With r2SCAN, we obtain for CsBr₂F in P4/mmm, No. 123 ((001) plane strained biaxially by +3%) a cell volume per atom of 35.3 Å³/atom.
Calculations on rutile tin(IV) oxide ((001) plane strained biaxially by -2%) with revTPSS yield a cell volume per atom of 12.2 Å³/atom. In experiments on unstrained SnO2 (P42/mnm), the volume is 11.91 Å³/atom (diffraction).
With PBEsol, we obtain for Ti₂Mo₂CN in I4̄m2, No. 119 a cell volume per atom of 12.4 Å³/atom.
Calculations on rock-salt CaTe in Fm-3m with PBE+D3(BJ) yield a cell volume per atom of 31.0 Å³/atom. When CaTe (Fm-3m) is measured, the volume is 31.93 Å³/atom (diffraction).
With PET-OMAD-S (machine-learned potential), we obtain for α-elemental tin ((001) plane strained biaxially by -3%) a cell volume per atom of 33.9 Å³/atom. Experiment gives unstrained Sn (Fd-3m) a volume of 34.19 Å³/atom (diffraction).
With PET-OMAD-S (machine-learned potential), we obtain for rock-salt BaTe in Fm-3m (at 2 GPa) a cell volume per atom of 39.5 Å³/atom. In the lab, BaTe (Fm-3m) at ambient pressure shows a volume of 42.62 Å³/atom (diffraction).
With PBE, we obtain for B2 cobalt monoaluminide a cell volume per atom of 11.6 Å³/atom.
With PET-MAD-S 1.6+D3(BJ) (machine-learned potential), we obtain for zinc-blende AlAs in F-43m a cell volume per atom of 22.6 Å³/atom. Measurements on it find a volume of 22.67 Å³/atom (diffraction).
With PET-OMAD-S (machine-learned potential), we obtain for ε-dititanium nitride in P4₂/mnm, No. 136 a cell volume per atom of 12.0 Å³/atom. As measured, Ti2N (P42/mnm) has a volume of 12.37 Å³/atom (diffraction).
With SevenNet-l3i5 (machine-learned potential), we obtain for CaAl₂C₂ in P3̄m1, No. 164 a cell volume per atom of 13.2 Å³/atom.
Calculations on InAlP₂ in P3m1, No. 156 ((0001) plane strained biaxially by -0.8%) with PBEsol yield a cell volume per atom of 22.5 Å³/atom.
Calculations on fcc elemental lithium with PBEsol yield a cell volume per atom of 20.2 Å³/atom. When Li (Fm-3m) is measured, the volume is 21.35 Å³/atom (diffraction).